When a (100)-oriented surface of orthorhombic Gd2Te3 (space group Pnma, #62) (11.9 Å slab) is calculated with LDA+U, the maximum atom-resolved spin moment is 6.909 μ_B.
We ran AM05+U on tetragonal VLi2GeO5 (space group P4/nmm, #129) and found that its maximum atom-resolved spin moment is 1.033 μ_B.
We ran LDA+U on cubic URbO3 (space group Pm-3m, #221) and found that its maximum atom-resolved spin moment is 0.856 μ_B. Experiment gives it an ordered moment of 0.2 μB (for U, low-temperature neutron powder diffraction).
When a (100)-oriented surface of orthorhombic FeBiO3 (8.3 Å slab) is calculated with r²SCAN+rVV10 (remark: not the ground state; doubtful: the result may have an error that comes from the set-up or the analysis), the maximum atom-resolved spin moment is 4.046 μ_B.
We ran PBEsol on Cr substituting for Ti in LiNbO3-type MgTiO3 (space group R3c) (1 in 8) (remark: doubtful: differences from other cells or methods may come from unequal k-meshes, smearings or other settings) and found that its maximum atom-resolved spin moment is 1.651 μ_B.
We ran AM05 on tetragonal MnTiO4 (space group I-4m2, #119) and found that its maximum atom-resolved spin moment is 2.688 μ_B.
When a (11-20)-oriented surface of rhombohedral CuAgF6 (space group R-3, #148) (7.9 Å slab) is calculated with r2SCAN, the maximum atom-resolved spin moment is 0.036 μ_B.
When a (10-11)-oriented surface of rhombohedral Ce2SeF4 (space group R-3m, #166) (7.0 Å slab) is calculated with PBEsol, the maximum atom-resolved spin moment is 0.933 μ_B.
When a (11-20)-oriented surface of rhombohedral FeLaO3 (space group R-3c, #167) (5.4 Å slab) is calculated with HISS, the maximum atom-resolved spin moment is 4.031 μ_B.
We ran r²SCAN+rVV10 on monoclinic TiCr2O4 (space group C2/c, #15) (remark: doubtful: it relaxed to a cell whose proportions differ from the given one's by over 8%) and found that its maximum atom-resolved spin moment is 3.116 μ_B.
We ran PBEsol on a (001)-oriented surface of orthorhombic CrSbS3 (space group Pnma, #62) (12.5 Å slab) and found that its maximum atom-resolved spin moment is 2.769 μ_B.
When the (001) surface of NdSF (space group P4/nmm) (6.8 Å film) is calculated with MS0, the maximum atom-resolved spin moment is 2.599 μ_B.
When a (100)-oriented surface of tetragonal Ir2UGe2 (space group P4/nmm, #129) (8.3 Å slab) is calculated with PBEsol (remark: not the ground state; doubtful: the result may have an error that comes from the set-up or the analysis), the maximum atom-resolved spin moment is 1.661 μ_B.
We ran r²SCAN+rVV10 on a (10-10)-oriented surface of trigonal CrLiRb2I6 (space group P-3m1, #164) (20.5 Å slab) and found that its maximum atom-resolved spin moment is 3.178 μ_B.
When rhombohedral ZrNiF6 (space group R-3, #148) is calculated with PBEsol+SOC, the maximum atom-resolved spin moment is 1.696 μ_B and the maximum on-site orbital magnetic moment (absolute value) is 0.165 μ_B.
We ran PBEsol on a two-dimensional crystal of Mn2GeI6 and found that its maximum atom-resolved spin moment is 4.478 μ_B.